{"compound": "stannite ZnCu₂SiTe₄", "system": "+1.5% uniaxial strain along [110]", "method": "PET-OMAD-S (machine-learned potential)", "remark": "without LO-TO splitting", "highest optical phonon frequency at Γ [cm⁻¹]": 339}
{"compound": "scheelite-type MoCaO₄", "space_group": "I4₁/a, #88", "system": "+2% biaxial strain in the (001) plane", "method": "RS-DDH", "calculated minimum direct band gap [eV]": 5.844, "experimental value": "unstrained MoCaO4 (tetragonal scheelite, I41/a): band gap 4.5 eV (single crystal, optical absorption)"}